Calculated properties

Formula, Space group, System, Method, Remark, top zone-centre optical mode [cm^-1], measured
TaPb2ScO6, Amm2, "+1% strain along [001], no Poisson relaxation", MACE-MPA-0 (machine-learned potential), without LO-TO splitting, 707, "unstrained TaPb2ScO6 (Fm-3m): highest zone-centre phonon = 823 cm⁻¹ (single crystal, Raman scattering)"
ordered In0.5Ga0.5Sb, P3m1, under biaxial strain of -3% in the (0001) plane, DFT (LDA), without LO-TO splitting, 223, -
MoSeTe, -, atomically thin sheet, DFT-PBEsol, without LO-TO splitting, 327, -
Pb2HfRuO6, P4/mmm, -, SevenNet-0 (machine-learned potential), without LO-TO splitting, 640, -